orthorhombic B3PAs2 (Imm2) | r²SCAN | theoretical largest eigenvalue gap in the neighborhood of the Fermi level: 1.311 eV | theoretical highest occupied to lowest unoccupied eigenvalue gap: 1.311 eV
rhombohedral LuIn2GaO6 (R3), substitutional fluorine impurity at the oxygen site (site 1 of 2), 1 of 24 replaced | GGA-PBE | theoretical largest eigenvalue gap in the neighborhood of the Fermi level: 1.706 eV | theoretical highest occupied to lowest unoccupied eigenvalue gap: 0.000 eV
MgF2 (P3121), O substituting for F, 16.7% O | r²SCAN | theoretical largest eigenvalue gap in the neighborhood of the Fermi level: 3.268 eV | theoretical highest occupied to lowest unoccupied eigenvalue gap: 2.067 eV [measured: undoped MgF2 (P42/mnm): band gap 12.4 eV (reflectance)]
MoWSe4, 2D sheet | GGA-PBE | theoretical largest eigenvalue gap in the neighborhood of the Fermi level: 1.581 eV | theoretical highest occupied to lowest unoccupied eigenvalue gap: 1.581 eV
α-quartz SiO2 (P3221) | r²SCAN | theoretical largest eigenvalue gap in the neighborhood of the Fermi level: 6.588 eV | theoretical highest occupied to lowest unoccupied eigenvalue gap: 6.588 eV [measured: band gap 9.0 eV (quartz, approximate)]
trigonal MgCdSe2 (P3m1), substitutional zinc impurity at the cadmium site, 1 of 9 replaced | LDA | theoretical largest eigenvalue gap in the neighborhood of the Fermi level: 1.209 eV | theoretical highest occupied to lowest unoccupied eigenvalue gap: 1.209 eV
WCrS2Se2 (P3m1), under -2% of biaxial strain in the (0001) plane | HSE | theoretical largest eigenvalue gap in the neighborhood of the Fermi level: 0.857 eV | theoretical highest occupied to lowest unoccupied eigenvalue gap: 0.857 eV
Na2BiNbO6 (R3), neutral Na vacancy (site 1 of 2), 30-atom cell | LAK | theoretical largest eigenvalue gap in the neighborhood of the Fermi level: 1.418 eV | theoretical highest occupied to lowest unoccupied eigenvalue gap: 0.000 eV
orthorhombic GeSi5 (Cmc21) | PBE0@PBE | theoretical largest eigenvalue gap in the neighborhood of the Fermi level: 1.559 eV | theoretical highest occupied to lowest unoccupied eigenvalue gap: 1.559 eV
6H-SiC (P63mc) | PW91 | theoretical largest eigenvalue gap in the neighborhood of the Fermi level: 2.133 eV | theoretical highest occupied to lowest unoccupied eigenvalue gap: 2.133 eV [measured: band gap 3.02 eV (6H, 298 K)]
orthorhombic HfZrO4 (Pmmn), substitutional tantalum impurity at the zirconium site, 1 of 8 replaced | r²SCAN+rVV10 | theoretical largest eigenvalue gap in the neighborhood of the Fermi level: 4.201 eV | theoretical highest occupied to lowest unoccupied eigenvalue gap: 0.131 eV
orthorhombic HfSnZr2O6S2 (Fmm2), substitutional copper impurity at the zirconium site, 1 of 4 replaced | r²SCAN (remark: doubtful) | theoretical largest eigenvalue gap in the neighborhood of the Fermi level: 0.884 eV
orthorhombic BaTiO3 (Pmm2), at a (100) biaxial strain of -3% | GGA-PBE | theoretical largest eigenvalue gap in the neighborhood of the Fermi level: 1.868 eV | theoretical highest occupied to lowest unoccupied eigenvalue gap: 1.868 eV [measured: unstrained BaTiO3 (perovskite, P4mm): band gap 3.3 eV (approximate)]
tetragonal CaMnF4 (I4/mcm) | revPBE | theoretical largest eigenvalue gap in the neighborhood of the Fermi level: 2.690 eV | theoretical highest occupied to lowest unoccupied eigenvalue gap: 2.690 eV
SnSi5C6 (Cm), neutral Si vacancy (site 1 of 5), 36-atom cell | HSE | theoretical largest eigenvalue gap in the neighborhood of the Fermi level: 0.985 eV | theoretical highest occupied to lowest unoccupied eigenvalue gap: 0.336 eV
HfTiO4 (I-4m2), neutral Hf-on-Ti antisite, 30-atom cell | GGA-PBEsol | theoretical largest eigenvalue gap in the neighborhood of the Fermi level: 2.550 eV | theoretical highest occupied to lowest unoccupied eigenvalue gap: 2.550 eV [measured: HfTiO4 (orthorhombic, Pbcn): optical gap 3.42 eV (nanostructure, nanocrystalline sputtered film, allowed indirect transition, optical transmission)]